Calculated properties

Task: estimate the PBEsol result for Li substituting for Au (9-fold site) in BaAu3Si (space group I4mm) (1 in 15).
Answer: substitution energy 0.00 eV

Q: What does SOGGA give for Ni_Pt in BaInMgPt2 (space group I-4m2) (10% Ni-doped)?
A: The DOS within ~0.4 eV of E_F is 0.498 states/eV per atom.

Task: estimate the r2SCAN result for K2FeNiCl6 (space group C2).
Answer: maximum spin magnetic moment on a single atom 3.576 μB

Q: What does PBEsol give for a neutral Si vacancy in stishovite (SiO2) (space group P42/mnm) (24-atom cell, O-rich)?
A: The formation enthalpy is 5.69 eV.

Q: What does PBEsol give for Si_Sb in AsHgSb (space group P3m1) (substituted fraction x = 1/9)?
A: The cell length a is 3.940 angstrom, the unit-cell parameter c is 5.461 angstrom, the average distance from the dopant site to its 6 nearest neighbors is 2.703 angstrom and the lattice volume change on a per-atom basis is -2.001 %.

Task: estimate the HSE06 result for Ca2MgMoO6 (space group Fm-3m).
Answer: G_VRH 86.32 GPa, E_VRH 217.8 GPa, elastic tensor component C11 277.9 GPa, elastic tensor component C12 89.28 GPa, elastic tensor component C44 81.36 GPa and Hill-averaged Poisson ratio 0.262

Q: What does PBEsol give for Mn_Sn (site 2 of 2) in iron distannide (space group Fmmm) (substituted fraction x = 1/24)?
A: The substitution energy is 1.08 eV.

Task: estimate the r2SCAN-L result for NbPd6Pt2 (space group C2/m).
Answer: DOS within ~0.2 eV of E_F 0.833 states/eV per atom

Task: estimate the HSEsol result for a (100)-oriented AsCo2LaN surface (space group Cmcm) (7.5 Å slab).
Answer: net magnetic moment μ 0.80 μB/atom

Task: estimate the r2SCAN+SOC result for a (110)-oriented La3P2Pt3 surface (space group Cmcm) (7.8 Å slab).
Answer: electron work function 3.71 eV

Q: What does r2SCAN give for Sb_Sn in ordered Sn0.125Ge0.75Si0.125 (space group Pm) (substituted fraction x = 1/4)?
A: The cell length a is 7.103 angstrom, the lattice constant b is 4.088 angstrom, the unit-cell parameter c is 7.045 angstrom, the average distance from the dopant site to its 4 nearest neighbors is 2.631 angstrom and the lattice volume change on a per-atom basis is 0.893 %.

Q: What does SOGGA give for Co15Fe16Re (space group Fm-3m)?
A: The DOS within ~0.4 eV of E_F is 0.917 states/eV per atom, the electron spin polarization in an energy window around E_F is -54.91 % and the maximum spin magnetic moment on a single atom is 2.811 μB.

Q: What does HSE06 give for a (11-20)-oriented Ag6Al surface (space group R-3) (11.3 Å slab)?
A: The electron work function is 4.05 eV.

Q: What does rev-vdW-DF2 give for ordered Hf0.5Zr0.5Se2 (space group P2/m)?
A: The incompressibility is 33 GPa.

Task: estimate the r2SCAN result for neutral Ru_Si in Ru3Sc4Si (space group P4/mmm) (32 atoms per supercell, pure elements as reference).
Answer: formation enthalpy 0.62 eV

Q: What does r2SCAN give for a film with its surfaces parallel to the (110) planes of AuGa2Pt (slab thickness of about 9 Å, indexed in the ordered cell, Ga atoms nearest the surface replaced with Al)?
A: The electron work function is 4.15 eV.

Task: estimate the r2SCAN result for Lu_Sn in alpha-PbO2-type tin(IV) oxide (substituted fraction x = 1/8).
Answer: total spin moment per cell 1 μB and maximum spin magnetic moment on a single atom 0.177 μB

Task: estimate the r2SCAN result for Nb6Ru7 (space group R-3m).
Answer: DOS within ~0.4 eV of E_F 1.122 states/eV per atom

Q: What does r2SCAN give for Zn_Ga in AgCd2GaTe4 (space group I-42m) (substituted fraction x = 1/4)?
A: The cell length a is 6.416 angstrom, the unit-cell parameter c is 12.75 angstrom, the average distance from the dopant site to its 4 nearest neighbors is 2.646 angstrom and the lattice volume change on a per-atom basis is -0.437 %.

Task: estimate the mBEEF result for In3Zr5 (space group Cmmm) (remark: doubtful: it includes the strain energy of another functional's geometry).
Answer: heat of formation -0.35 eV atom⁻¹

Q: What does r2SCAN give for ordered Ba0.5Sr0.25Ca0.25Te (space group P2/m)?
A: The θ_D^el is 199.7 K.

Task: estimate the vdW-DF-cx result for W_Ni in Co3Ni (space group P63/mmc) (substituted fraction x = 1/6).
Answer: DOS within ~0.4 eV of E_F 1.022 states/eV per atom, electron spin polarization in an energy window around E_F -46.67 %, total spin moment per cell 28.86 μB and maximum spin magnetic moment on a single atom 1.622 μB

Task: estimate the HSE12s result for a film with its surfaces parallel to the (001) planes of CeClTe (thickness ~8 Å, S replacing the outermost Te atoms).
Answer: maximum spin magnetic moment on a single atom 0.993 μB

Q: What does LAK give for zinc-blende ScN (space group F-43m)?
A: The onset of the high-absorption region (α ≥ 10/μm) is 3.179 eV, the R at 589 nm is 19.98 %, the refractive index at a wavelength of 589 nm is 2.616, the absorption index k at 589 nm is 0.000, the refractive index at a wavelength of 193 nm is 2.883 and the absorption index k at 193 nm is 1.950.
As measured, ScN (Fm-3m) has a refractive index of 2.46.

Task: estimate the optPBE-vdW result for CdGa3Pd8 (space group P1) (remark: doubtful: it includes the strain energy of another functional's geometry).
Answer: mixing energy relative to Pd2Cd and Pd2Ga in the C2/m structure -0.258 meV per atom

Q: What does AM05 give for S_Se in chalcopyrite copper indium selenide (substituted fraction x = 1/16) (remark: doubtful: it includes the strain energy of another functional's geometry)?
A: The substitution energy is -0.11 eV.

Q: What does r2SCAN give for La_Ba in BaCuSn (space group P4/nmm) (substituted fraction x = 1/8)?
A: The substitution energy is -0.49 eV.

Task: estimate the PBEsol result for a (311)-oriented L12 MnPt3 surface (5.8 Å slab).
Answer: E_surf 2.41 J m⁻²

Q: What does r2SCAN+rVV10 give for As substituting for Te (next to 3 Hf) in a sheet of Hf3SnSe6Te2 (1 in 6) (remark: doubtful)?
A: The electron work function is 5.82 eV.

Task: estimate the HSE06 result for a (101)-oriented AgEuFSe surface (space group P4/nmm) (11.1 Å slab).
Answer: E_vac − E_VBM 4.77 eV

Q: What does r2SCAN+rVV10 give for CuAu-type NiPt?
A: The DOS within ~0.4 eV of E_F is 1.020 states/eV per atom, the electron spin polarization in an energy window around E_F is -59.19 % and the maximum spin magnetic moment on a single atom is 0.955 μB.
Experimentally, Ni0.5Pt0.5 (alloy, Fm-3m) has an ordered moment of 0.28 μB (for Ni, magnetic diffuse neutron scattering).

Q: What does HSEsol give for a sheet of HfSn2S3Se3 (space group R3) (3 layers) (remark: doubtful)?
A: The E_vac − E_VBM is 6.34 eV.